Simulation summary

Compound  Space group  System  Method  Remark  Result  observed
HfZrSnS6  -  two-dimensional crystal, biaxial in-plane strain ε = +1.2%  r²SCAN  -  ionization potential 7.07 eV  -
HfMn6Ge6  #191  -  GGA-PBE  -  cell volume per atom 14.1 Å3/atom  -
ZnPbSe2  #99  -  GGA-PBE  doubtful: it includes the strain energy of another functional's geometry  formation energy -0.31 eV atom⁻¹  -
GeTiO4  #150  -  HSE03  -  calculated E_g^dir 5.246 eV  -
trigonal Te  #154  -  HSE06@PBE  -  calculated bandgap 0.53 eV  band gap 0.33 eV
Ti3Co3Ge2Si  #174  -  LDA  -  density of states within about 0.2 eV of the Fermi energy 0.798 states/eV per atom  -
Lu2CdS4  #227  -  LAK  -  conduction-band effective mass 0.28 m0  -
K2TaNbO6  #123  -  GGA-PBEsol  -  S-wave velocity of the polycrystalline material 4.610 km/s; elastic-constant Debye temperature T_D 652.4 K  -
CuBiOTe  #129  +0.5% biaxial strain parallel to (001)  GGA-PBEsol  doubtful  density of states within about 0.2 eV of the Fermi energy 0.105 states/eV per atom  -
Ge2SiN4  #122  +1.5% [100] uniaxial strain  HSE06@PBE  -  calculated E_g^dir 3.810 eV  -
PdFe5  #187  -  GGA-PBE  doubtful  mass density 9.234 g/cm^3; average nearest-neighbour interatomic distance 2.450 Å; cell length a 2.557 Å; cell parameter along the c axis 12.25 Å; mean distance between the iron site and the 12 closest atoms 2.521 Å  -
Mn6AgZnN2  #123  +2% [110] uniaxial strain  LDA  -  cell length a 3.745 Å; cell parameter along the c axis 7.522 Å; mass density 8.361 g/cm^3; average nearest-neighbour interatomic distance 2.017 Å; shortest Mn–neighbor distance in the first coordination shell 1.865 Å; distance from Mn to its farthest first-shell neighbor 1.896 Å  -
Ge2As2Te5  P-3m1  P-3m1 order with 0% unlike pairs  vdW-DF  -  density of states within about 0.4 eV of the Fermi energy 0.387 states/eV per atom  -
MoP  P-6m2  +1.2% biaxial strain in the (0001) plane  SevenNet-l3i5 (machine-learned potential)  -  lowest optical phonon frequency at Γ (imaginary shown as negative) 323.2 1/cm  -
Hf2SSe3  #156  -  LDA  doubtful: it includes the strain energy of another functional's geometry  formation energy -1.48 eV atom⁻¹  -
CuAu-I AlGaAs2  -  -1.5% biaxial strain parallel to (110)  GGA-PBEsol  -  calculated bandgap 0.99 eV  -
HfNb7C2N6  #25  -  GGA-PBE  -  density of states within about 0.4 eV of the Fermi energy 0.441 states/eV per atom  -
MgHg3S2Se2  Amm2  -  SevenNet-0 (machine-learned potential)  -  formation energy -0.43 eV atom⁻¹  -
Na4RuO4  #87  -  GGA-PBE  -  cell volume per atom 13.7 Å3/atom  -
ZnAl2  #164  -  PET-OMAD-S (machine-learned potential)  -  lowest optical phonon frequency at Γ (imaginary shown as negative) 105.5 1/cm  -
InGa2As3  #186  -  GFN1-xTB (tight binding)  -  bulk modulus B 60 GPa  -
CoPt2NiSi4  Pm  -  MACE-MPA-0 (machine-learned potential)  -  bulk modulus B 182 GPa  -
BaCa2Sn3O9  #123  -  GGA-PBE  -  conduction-band effective mass 0.19 m0  -
ScTaO4  #2  +0.5% [100] uniaxial strain  HSEsol  -  calculated bandgap 4.92 eV  -